Simulation summary

r2SCAN meta-GGA predicts that Cd2SnGeAs4 in I-42m has a lattice constant a of 5.909 angstrom, a lattice parameter c of 12.30 angstrom, a mass density of 5.534 g/cm3, a nearest-neighbor distance averaged over all atoms of 2.532 angstrom, a minimum first-shell coordination distance d_min of As of 2.468 angstrom and a longest center-to-vertex distance in the As coordination polyhedron of 2.663 angstrom.
r²SCAN+D3(BJ) predicts that C18H18Cl2N2O2 in P-1 (-2% biaxial strain in the (010) plane) has a lattice constant a of 4.117 angstrom, a b lattice parameter of 8.855 angstrom, a lattice parameter c of 11.60 angstrom, a mass density of 1.523 g/cm3, a nearest-neighbor distance averaged over all atoms of 1.138 angstrom and a minimum first-shell coordination distance d_min of Cl of 1.742 angstrom. As measured, C18H18Cl2N2O2 (P-1) has a = 4.488, b = 8.785, c = 11.987 Å (295 K, on the paper's own axes).